{"formula": "KRbTiBrCl5", "sg": "Imm2", "xc": "r2SCAN", "remark": "doubtful", "average electron effective mass [mₑ]": 2.46}
{"formula": "(100) NpAl₄ surface", "sg": "No. 74", "case": "6.6 Å film", "xc": "PBEsol", "remark": "not the ground state", "E_surf [J/m^2]": 1.41}
{"formula": "Sr₃Cd₂P₄", "sg": "No. 12", "xc": "PET-OMat-S+D3(BJ) (machine-learned potential)", "remark": "without LO-TO splitting", "ω_max(Γ) [1/cm]": 419}
{"formula": "Ni4Al", "sg": "I4/m", "xc": "r2SCAN", "ΔEf [eV/atom]": -0.28}
{"formula": "Sc3SeS2", "sg": "Immm", "case": "(100) surface, 3.7 Å film", "xc": "r2SCAN", "DOS within ~0.2 eV of EF [states/eV per atom]": 0.591}
{"formula": "Sc₁₂ZnIn₃", "sg": "No. 123", "case": "substitutional Pb impurity at the In site (Pb_In) (site 2 of 2), 1 in 6", "xc": "PBEsol", "DOS within ~0.4 eV of EF [states/eV per atom]": 1.423}
{"formula": "(110) Ni₇Zn₃ surface", "sg": "No. 12", "case": "10.3 Å film", "xc": "HSE06", "remark": "doubtful", "work function Φ [eV]": 4.25}
{"formula": "Sr4Cu4SOSe2F4", "sg": "I4mm", "xc": "DSH", "calculated bandgap [eV]": 2.71}
{"formula": "Hf₄FePt", "sg": "No. 124", "xc": "BLYP", "remark": "doubtful: it includes the strain energy of another functional's geometry", "ΔEf [eV/atom]": -0.50}
{"formula": "Mg₃Y₃PtCuZn", "sg": "No. 143", "case": "neutral Y monovacancy (V_Y), 27-atom cell", "xc": "r2SCAN", "average nearest-neighbor outward relaxation at the defect site [Å]": -0.049, "largest displacement magnitude among host-lattice atoms [Å]": 0.343}
{"formula": "(100) Fe₅Rh surface", "sg": "No. 12", "case": "8.6 Å film", "xc": "PBEsol", "DOS within ~0.2 eV of EF [states/eV per atom]": 1.165, "spin polarization around the Fermi energy [%]": -30.53, "largest atomic spin magnetic moment [Bohr magnetons]": 2.955}
{"formula": "ordered GaTe₀.₂₅Se₀.₇₅", "sg": "No. 31", "case": "substitutional S impurity at the Te site (S_Te), 1 in 4", "xc": "rVV10", "substitution energy E_sub [eV]": -0.88}
{"formula": "ScAu₅", "sg": "No. 189", "xc": "PET-OMAD-S (machine-learned potential)", "lowest q = 0 optical phonon frequency ν_opt (minus sign if imaginary) [1/cm]": 53.41}
{"formula": "WMoVSe₆", "case": "neutral Mo antisite on the Se site (Mo_Se) (next to 2 Mo and 1 W) in a sheet, 27-atom cell", "xc": "r2SCAN+rVV10", "remark": "doubtful", "M_tot per cell [Bohr magnetons]": 1, "largest atomic spin magnetic moment [Bohr magnetons]": 1.093}
{"formula": "ordered ZrS₀.₅Se₀.₅Te", "sg": "No. 6", "case": "2D sheet, 1 layer", "xc": "r2SCAN+D3(BJ)", "cleaving energy [J/m^2]": 0.34}
{"formula": "Ta", "sg": "No. 229", "xc": "r2SCAN", "DOS within ~0.4 eV of EF [states/eV per atom]": 1.284, "modulus of rigidity (Hill average) [GPa]": 63.34, "Young's modulus (Voigt–Reuss–Hill average) [GPa]": 172.0, "elastic constant C11 [GPa]": 268.5, "elastic constant C12 [GPa]": 167.7, "elastic constant C44 [GPa]": 73.78, "expt.": "shear modulus 69.2 GPa (bcc), Young's modulus 185.7 GPa (bcc, polycrystal, 298 K), C11 266 GPa (single crystal, 298 K, ultrasonic pulse superposition), C12 161 GPa (bcc), C44 82.5 GPa (bcc, 298 K)"}
{"formula": "ZrTl₂Ga", "sg": "No. 69", "xc": "PBEsol", "compression modulus [GPa]": 85}
{"formula": "Hg3Mg2S4Se", "sg": "Imm2", "xc": "r2SCAN+D3(BJ)", "calculated bandgap [eV]": 0.00}
{"formula": "kesterite Cu₂ZnGeS₄", "case": "substitutional Re impurity at the Cu site (Re_Cu) (site 1 of 2), 1 in 10", "xc": "PBEsol", "substitution energy E_sub [eV]": 3.52}
{"formula": "(112̄0) Ba₂Zn₂O₂SeTe surface", "sg": "No. 156", "case": "6.3 Å film", "xc": "HSE06", "electron affinity (EA) [eV]": 1.85}
{"formula": "Ag₅Al", "sg": "No. 12", "xc": "r2SCAN", "a [Å]": 4.988, "unit-cell edge length b [Å]": 8.616, "unit-cell edge length c [Å]": 5.004, "crystallographic density Dx [g/cc]": 9.278, "mean NN distance [Å]": 2.845, "average distance d_avg from Al to the 12 nearest atoms [Å]": 2.875}
{"formula": "Cs2AlGaC4O12", "sg": "P-1", "xc": "r2SCAN", "average electron effective mass [mₑ]": 1.35}
{"formula": "(110) ordered TaW₀.₂Mo₀.₈ surface", "sg": "No. 123", "case": "6.8 Å film", "xc": "PBEsol", "remark": "doubtful", "DOS within ~0.2 eV of EF [states/eV per atom]": 1.012}
{"formula": "(101) Ti₆C₂N surface", "sg": "No. 136", "case": "8.7 Å film", "xc": "LDA", "DOS within ~0.2 eV of EF [states/eV per atom]": 0.805}
{"formula": "LuCo₃B₂", "sg": "No. 191", "case": "substitutional Zr impurity at the Lu site (Zr_Lu), 1 in 6", "xc": "OFR2", "remark": "doubtful: it includes the strain energy of another functional's geometry", "substitution energy E_sub [eV]": -0.30}
{"formula": "AgCdInSe₃", "sg": "No. 8", "case": "substitutional Al impurity at the Cd site (Al_Cd), 1 in 6", "xc": "HSE06", "calculated maximum gap around the Fermi energy [eV]": 0.683, "calculated gap between the highest occupied and lowest unoccupied levels [eV]": 0.000}
{"formula": "YSc₂InN", "sg": "No. 10", "case": "substitutional Ti impurity at the Sc site (Ti_Sc), 1 in 12", "xc": "r2SCAN", "a [Å]": 4.502, "unit-cell edge length b [Å]": 4.463, "unit-cell edge length c [Å]": 4.747, "average distance from the dopant site to its 2 nearest neighbors [Å]": 2.182, "atomic volume change ΔΩ/Ω0 [%]": -0.941}
{"formula": "La3Ir3Ga2", "sg": "P21/m", "case": "neutral Ir vacancy (8-fold site), 32-atom cell, from the pure elements", "xc": "HSE06", "remark": "doubtful: it includes the strain energy of another functional's geometry", "defect formation energy [eV]": 1.33}
{"formula": "LaCu2Zn10", "sg": "P-1", "case": "neutral O interstitial, 26-atom cell, from the pure elements", "xc": "BEEF-vdW", "remark": "doubtful: it includes the strain energy of another functional's geometry", "defect formation energy [eV]": -2.10}
{"formula": "Mg4ZnSTeSe3", "sg": "P1", "xc": "PBEsol", "threshold energy for strong absorption (10 per micrometer) [eV]": 3.469, "reflectivity R(λ = 589 nm) [%]": 20.59, "n(589 nm)": 2.662, "optical extinction coefficient at a wavelength of 589 nm": 0.003, "n(193 nm)": 2.088, "optical extinction coefficient at a wavelength of 193 nm": 1.912}
{"formula": "RhPdZnGa", "case": "(110)-cut slab, about 8 Å thick, with Sn for the outermost Ga", "xc": "r2SCAN", "work function Φ [eV]": 4.65}
{"formula": "ordered W₀.₄Mo₀.₆S₂", "sg": "No. 8", "case": "2D sheet, 1 layer", "xc": "r2SCAN+D3(BJ)", "calculated bandgap [eV]": 1.81, "expt.": "W0.4Mo0.6S2 (alloy, P63/mmc): optical gap 1.83 eV (film, 5.2 nm, A exciton peak in optical transmission)"}